Simulation summary

| Crystal | Space group | Case | Theory | Remark | Result | measured |
|---|---|---|---|---|---|---|
| Ti₃Ru₄Pt | Pmmm | - | WC | doubtful: it includes the strain energy of another functional's geometry | formation energy from the elements -0.5 eV atom⁻¹ | - |
| In₄S₅Te | C2/m | - | GGA-PBEsol | - | theoretical E_gap 0.0 eV | - |
| MnCoPtNi | Pmmm | (001) biaxial strain, ε = -1.5% | r²SCAN | - | lattice parameter a 3.715 Å; b 3.686 Å; cell parameter along the c axis 3.709 Å; density 12.02 g/cm^3; average distance from each atom to its closest neighbor 2.615 Å; distance from cobalt to the closest atom in its first coordination shell 2.615 Å | - |
| In₃Ga | Pm3̄m | with the lattice vectors of In₃Sn | GGA-PBEsol | doubtful | density of states N(E) averaged over approximately EF ± 0.2 eV 0.556 states/eV per atom; mean magnitude of the group velocity on the Fermi surface 9.744 10⁵ m/s | - |
| Pb₂SnS₃ | Immm | (010) biaxial strain, ε = +1.5% | HSE06 | - | mean atomic volume 27 Å^3/atom | - |
| Sc3Au2Cu | P4/mmm | - | SevenNet-0 (machine-learned potential) | - | formation energy from the elements -0.7 eV atom⁻¹ | - |
| Ba₄InGa₅Si₂ | Imm2 | - | r²SCAN | - | mean bond length at the In site for 3-fold coordination 2.623 Å | - |
| Na₂In₃Br₂Cl₃ | Cm | - | PET-MAD-S 1.6 (machine-learned potential) | - | mean atomic volume 30 Å^3/atom | - |
| HgZn₂Te₃ | C2 | - | TASK | - | theoretical E_gap 1.2 eV | - |
| Cs3Bi2Br9 | P-3m1 | +3% biaxial strain in the (0001) plane, other dimensions held | r²SCAN | - | theoretical smallest valence-to-conduction band gap at the same k-point 2.929 eV | unstrained Cs3Bi2Br9 (P-3m1): band gap 2.5 eV |
| Zn2SnSe2S2 | C2 | - | r2SCAN+D3(BJ) | - | mh* (harmonic average over directions) 0.391 m0; Zn₂SnSe₄–Zn₂SnS₄ mixing energy (I4̄2m endmembers as reference) 3.863 meV atom⁻¹ | - |
| Sr₂LaFeO₆ | Fm3̄m | - | GGA-PBEsol | not the ground state | mean atomic volume 14 Å^3/atom | - |
| Mg2GeO4 | Fd-3m | - | HSE06 | - | mean atomic volume 10 Å^3/atom | volume 10.01 Å³/atom (diffraction) |
| Li2ZnF4 | I4/mmm | - | LDA | - | theoretical E_gap 4.1 eV | - |
| Sn₃Si₂C₃ | Fmm2 | - | PET-MAD-S 1.6 (machine-learned potential) | without LO-TO splitting | maximum zone-center phonon frequency (no LO-TO splitting) 976 cm⁻¹ | - |
| alpha-BeCl2 | Ibam | - | rev-vdW-DF2 | - | lowest zone-center optical phonon frequency (negative if imaginary) 78.04 cm⁻¹ | - |
| VPbO2 | R-3m | +1% uniaxial strain along [1-100] | GGA-PBEsol | - | lattice parameter a 3.104 Å; cell parameter along the c axis 20.65 Å; density 8.500 g/cm^3; average distance from each atom to its closest neighbor 2.133 Å; distance from oxygen to the closest atom in its first coordination shell 2.016 Å; maximum first-shell O–neighbour separation r_max 2.032 Å | - |
| Mg₂V₂O₇ | P1̄ | +1.6% [100] uniaxial strain, lateral dimensions fixed | r²SCAN | - | average distance from each atom to its closest neighbor 1.760 Å; distance from magnesium to the closest atom in its first coordination shell 1.994 Å; maximum first-shell Mg–neighbour separation r_max 2.319 Å | - |
| Zn₂Al | Cmmm | - | HSE06 | without LO-TO splitting | maximum zone-center phonon frequency (no LO-TO splitting) 249 cm⁻¹ | - |
| Fe₂PtPd | P4/mmm | (001) biaxial strain, ε = +1.6% | SevenNet-l3i5 (machine-learned potential) | - | strain-induced change in total energy 3.996 meV atom⁻¹; mean in-plane stress σ∥ (positive = tensile) 2.686 GPa | - |
| K₂VI₃F | Immm | - | r²SCAN | without LO-TO splitting | maximum zone-center phonon frequency (no LO-TO splitting) 333 cm⁻¹ | - |
| Cs₂CaS₂ | Ibam | - | r²SCAN | - | mh* (harmonic average over directions) 1.289 m0 | - |
| RbTlS | P3m1 | - | PBEsol+D3(BJ) | - | theoretical E_gap 1.6 eV | - |
| BaLu₂O₄ | Fd3̄m | - | GGA-PBEsol | - | mean atomic volume 16 Å^3/atom | - |